Calculated properties

Mg3ScAlSiO8 (Cm, no. 8) by SCAN+rVV10 (remark: doubtful: it includes the strain energy of another functional's geometry) => energy of mixing ΔE_mix (reference states: Mg3Sc2SiO8 and Mg3Al2SiO8, both in space group Cm) 25.93 meV atom⁻¹
SrBe2P2 (I4/mmm, no. 139), (100) facet, 9.1 Å thick by LDA (remark: doubtful: it includes the strain energy of another functional's geometry) => surface energy per unit area 1.21 J/m²
CdSiSbAs (I212121, no. 24) by SevenNet-l3i5 (machine-learned potential) => bulk modulus K 45 GPa
wurtzite InAs (P63mc) by B3LYP => calculated largest energy gap near the Fermi level 0.730 eV, calculated E_gap (HOMO-LUMO) 0.730 eV [expt.: InAs (wurtzite, P63mc): band gap 0.44 eV (nanostructure, 300 K, polarized photocurrent spectroscopy)]